1. SrZrO₃ (strontium zirconium oxide) [Cmcm, orthorhombic], at 7.5 GPa: PBEsol mean atomic volume 13.2 Å³ per atom; vs experimental value: SrZrO3 (Pnma) at ambient pressure: volume 13.79 Å³/atom (diffraction)
2. intermetallic CrAl₄ [I4/m, tetragonal]: PBEsol+SOC average DOS within approximately ±0.2 eV of the Fermi level 0.465 states/eV per atom, largest atomic spin magnetic moment 0.441 Bohr magnetons, maximum absolute local orbital moment 0.006 Bohr magnetons
3. Sn₂MnSe₃S₃ [Cm, monoclinic]: rVV10 largest atomic spin magnetic moment 2.978 Bohr magnetons
4. Fe₂S₃ (iron sulfide) [C2/m, monoclinic]: BLYP (remark: doubtful: the result may owe much to the strain of another method's geometry) largest atomic spin magnetic moment 2.697 Bohr magnetons
5. CaFe₃O₄ (calcium iron oxide) [Pm-3m, cubic], magnetic configuration: parallel: PBEsol+SOC net magnetization 1.50 μB per atom
6. CoRu₂Sb (cobalt ruthenium antimonide) [Fm-3m, cubic]: r2SCAN-L E_form 0.09 eV/atom
7. BaMnOsO6 [P312], -3% biaxial strain in the (0001) plane: HSE06 (remark: doubtful) largest atomic spin magnetic moment 2.520 Bohr magnetons
8. SbICl₆ [P-42₁m, tetragonal]: r2SCAN+rVV10 average electron effective mass 3.28 m₀
9. BaCa2Zn2MgCd [R3m]: PET-OMAD-S (machine-learned potential) elastic stiffness coefficient c44 12.99 GPa, νH 0.337, polycrystalline longitudinal sound velocity 2.945 km s⁻¹, vt (polycrystal) 1.461 km s⁻¹, θD^el 157.7 K
10. Pt5PbGe [P4/mmm]: HSEsol bulk modulus K 219 GPa
11. intermetallic Rh₄Co₅Ni [P-6m2, hexagonal]: PET-OMat-S (machine-learned potential) VRH shear modulus G 100.7 GPa, VRH Young's modulus 258.6 GPa, elastic stiffness coefficient c11 355.2 GPa, elastic stiffness coefficient c12 133.8 GPa, elastic stiffness coefficient c13 114.0 GPa, elastic stiffness coefficient c33 362.8 GPa
12. intermetallic V₈CrW [C2/m, monoclinic]: HSE06 (remark: doubtful: it relaxed to a cell whose proportions differ from the given one's by over 8%) theoretical energy band gap 0.00 eV
13. intermetallic PtAg₆ [R-3m, rhombohedral], at 10 GPa: EAM (force field) mean atomic volume 15.6 Å³ per atom
14. V₃S (vanadium sulfide) [I-42m, tetragonal]: TM average DOS within approximately ±0.4 eV of the Fermi level 0.812 states/eV per atom
15. AgGe [P6/mmm]: WC theoretical energy band gap 0.00 eV
16. AgNi₂VS₄ (silver nickel vanadium sulfide) [P-42m, tetragonal], (001) biaxial strain, ε = +2%: PBEsol lattice strain Δd/d0 of the (001) planes -1.112 %
17. Ba₂LaTaO₆ (barium lanthanum tantalum oxide) [R-3, rhombohedral], uniaxial [1-100] strain of -0.75%: GW (G₀W₀@PBE) theoretical minimum direct energy gap 5.096 eV
18. CdZnSnO4 [Pmma], -2% uniaxial strain along [001]: r2SCAN average electron effective mass 0.21 m₀
19. MgGa₂SSe₃ [P1, triclinic], uniaxial [001] strain of +1%: PET-OMAD-S (machine-learned potential) energy relative to the unstrained structure 0.397 meV/atom, uniaxial tensile stress (negative in compression) 0.526 GPa
20. UPO [P4/nmm]: r2SCAN (remark: doubtful) lowest zone-center optical phonon frequency (negative if imaginary) 84.48 1/cm
21. intermetallic Ce₂Pt₄ZnAl₃ [P-4m2, tetragonal], lattice parameters set to Ce₂Pt₄ZnSn₃ values: PBEsol+SOC theoretical energy band gap 0.00 eV
22. C₈H₇BrO₂ [P-1, triclinic], (001) biaxial strain, ε = -2%: rVV10 mean atomic volume 10.2 Å³ per atom; vs experimental value: unstrained C8H7BrO2 (P-1): volume 10.70 Å³/atom (173 K, diffraction)
23. AuInTe₂ (gold indium telluride) [I-42d, tetragonal]: PET-OMAD-S+D3(BJ) (machine-learned potential) (remark: without LO-TO splitting) maximum zone-center phonon frequency (no LO-TO splitting) 173 1/cm
24. HfTiIr₂Co₂Ga₂ [P-4m2, tetragonal]: PET-OMat-S (machine-learned potential) VRH shear modulus G 53.35 GPa, VRH Young's modulus 146.4 GPa, elastic stiffness coefficient c11 289.1 GPa, elastic stiffness coefficient c12 101.6 GPa, elastic stiffness coefficient c13 177.2 GPa, elastic stiffness coefficient c33 227.2 GPa